DFT-LDA gives CuAgSrSi in R3m a computed band gap of 0.00 eV.
DFT (PBEsol) predicts that a neutral Zn-on-Hg antisite in Fe2ZnHgSb4 in P-3m1 (48-atom cell) has a mean outward shift of the defect site's first shell of neighbours of -0.085 Å and a largest shift of a host atom of 0.101 Å.
DFT (PBE) predicts that GaInCdSe₄ in I4̄ (remark: doubtful) has a mean electronic relative permittivity of 7.718 and a long-wavelength refractive index (mean over directions) of 2.778.
AM05+U gives FeBiLaScO₆ in R3 (remark: not the ground state) a hole mass (harmonic mean over directions) of 1.821 m_e and a largest spin moment on one atom of 4.256 μB.
PET-MAD-S 1.6+D3(BJ) (machine-learned potential) gives the NaCl-type strontium oxide(110) surface (5.4-Å-thick slab) a surface energy of 1.67 J/m².
DFT (PBE) predicts that the GeSiN₂O(001) surface in P2₁ (9.7-Å-thick slab) has a computed smallest direct gap of 2.768 eV.
DFT-LDA predicts that As_Se (next to 3 Ti) in PtTiSe₄ in P3̄m1 (with 25% arsenic) has a density of states within about 0.4 eV of the Fermi level of 0.383 states/eV per atom.
PBE+D3(BJ) gives Bi_Se in Mo₂S₃Se in P3m1 (1-in-4 replacement) (remark: doubtful: the moment doesn't fit the electron count, so bands are partly filled on this k-mesh) a computed widest gap near the Fermi level of 0.445 eV and a computed gap between filled and empty levels of 0.000 eV. Measurements on Mo2S3Se (alloy, P63/mmc) find an optical gap of 1.79 eV (1 layer, photoluminescence).
SCC-DFTB (tight binding) predicts that V_Si (q = 0) (site 4 of 4) in silicon in C2/m (48-atom supercell, elemental reference states) (remark: doubtful) has a defect formation energy of 3.71 eV.
PET-OMat-S (machine-learned potential) gives the (11-20) surface of CdSnSb2 in R3m (6.9 Å film) a surface energy of 0.32 J/m².
DFT (r2SCAN) predicts that dilead molybdate in C2/m has a hole mass (harmonic mean over directions) of 1.960 m_e.
DFT (PBEsol) predicts that Zr₃HfPb₄O₁₂ in I4mm has a mean electron mass of 0.32 electron masses.